First-principles data

Within r2SCAN, Nb12MnBi3O36 [P1] is found to have a K0 of 86 GPa. Hg(C5H3N6)2·2H2O [P21/c] was studied in r2SCAN+rVV10, where its magnetic moment equals 0.0 μB per atom. Hf2YB6 [P6/mmm] was studied in r2SCAN, where its average volume per atom equals 11 Å³/atom. NbTeSe [R3m] was studied in optB86b-vdW, where its ρ_calc equals 6.86 g/cm3, its energy relative to competing phases equals 27 meV/atom and its DOS at the Fermi level equals 1.17 per eV per atom. WSrBa2O6 [C2/m] was studied in HSE06, where its calculated Eg^dir equals 4.46 eV. Ag2GeTeO6 [R3] was studied in r2SCAN, where its calculated energy gap equals 0.8 eV. CaAl2C2 [P-3m1] was studied in r2SCAN, where its average volume per atom equals 13 Å³/atom. Within r2SCAN, AlFeGe [I4mm] is found to have a magnetic moment of 0.0 μB per atom. Ca7HgMo8O32 [I-4] was studied in r2SCANh, where its magnetic moment equals 0.0 μB per atom. A (201) slab of Ti3MgN4 [Cmmm] was studied in r2SCAN, where its non-dissociative H2 adsorption energy with the r2SCAN functional equals -0.07 eV. The neutral Va(N) defect in Zr3Hf4N8 [C2/m] was studied in r2SCAN, where its change in total supercell magnetisation on introducing a vacancy equals 0.00 μ_B. Within r2SCAN+rVV10, WO9S2 [P2_1/c] is found to have an average volume per atom of 13 Å³/atom. Experiment gives it a volume of 13.77 Å³/atom (153 K, diffraction). A (331) slab of SnMo7W24 [Fm-3m] was studied in PBEsol, where its surface energy equals 3.5 J/m². Within r2SCAN, a (011) slab of TiHf2N2 [Immm] is found to have a surface energy of 2.2 J/m². Ga2V3O8 [R-3m] was studied in r2SCAN+rVV10 (remark: the magnetic order is undecided), where its largest atom-resolved magnetic moment equals 1.29 μ_B, its spontaneous magnetization equals 0.00 T and its min(E_non-FM) − EFM equals -67 meV per magnetic atom. SnZn2S4 [I-4] was studied in HSE06, where its ΔHf equals -0.7 eV/atom.